First-principles data

Crystal & Symmetry & System & Method & Remark & Result & observed \\
\hline
MoSeTe & Pmma & sheet, 1 layer & PBE+D3(BJ) & - & E$_{vac}$ − E$_{CBM}$ 3.77 eV & - \\
MgCdHgTe3 & Imm2 & - & PET-OMAD-S (machine-learned potential) & without LO-TO splitting & highest optical phonon frequency at Γ 252 cm-1 & - \\
rutile SnO$_{2}$ & - & (100) slab, 9.6 Å thick film & PBE & - & ionization energy 8.02 eV & SnO2 (P42/mnm): ionisation energy 8.6 eV \\
Si12CN15 & P3 & - & PBEsol0 & - & calculated gap between the highest occupied and lowest unoccupied levels 3.328 eV; largest on-site spin moment 0.383 Bohr magnetons & - \\
Mg$_{2}$Zn$_{2}$SiGeS$_{8}$ & C2/m, No. 12 & neutral sulfur monovacancy (next to 1 Mg, 1 Si and 2 Zn), 28-atom supercell, elemental reference states & r²SCAN & - & E$_{f}$ 1.60 eV & - \\
In$_{2}$GaTe$_{3}$ & Immm, No. 71 & (100) slab, 6.5 Å thick film & LDA & - & WF 4.73 eV & - \\
Se & P3121 & I substituting for Se, 1 in 27 & PBE+D3(BJ) & - & calculated largest energy gap near the Fermi level 0.221 eV; calculated gap between the highest occupied and lowest unoccupied levels 0.000 eV & undoped Se (hexagonal selenium, P3121): band gap 1.8 eV (quoted experimental value) \\
CsRbPb2Cl3IBr2 & Pmm2 & - & PBEsol & - & electron effective mass 0.24 m_0 & - \\
Sn$_{2}$CGe & R3m, No. 160 & - & PBEsol & - & volume per atom 21.8 Å³ per atom & - \\
Rb$_{4}$PCl & Pmn2$_{1}$, No. 31 & (100) slab, 10.7 Å thick film & PBEsol & doubtful: the gap is so narrow that the bands may be crossed or inverted & calculated E$_{gap}$ 0.08 eV & - \\
CdMgBr$_{2}$I$_{2}$ & Pmm2, No. 25 & - & HSE06@PBE & - & calculated largest energy gap near the Fermi level 3.177 eV; calculated gap between the highest occupied and lowest unoccupied levels 3.177 eV & - \\
HfSi$_{2}$C$_{3}$ & Cmc2$_{1}$, No. 36 & (110) slab, 5.0 Å thick film & HSEsol & - & ionization energy 4.13 eV & - \\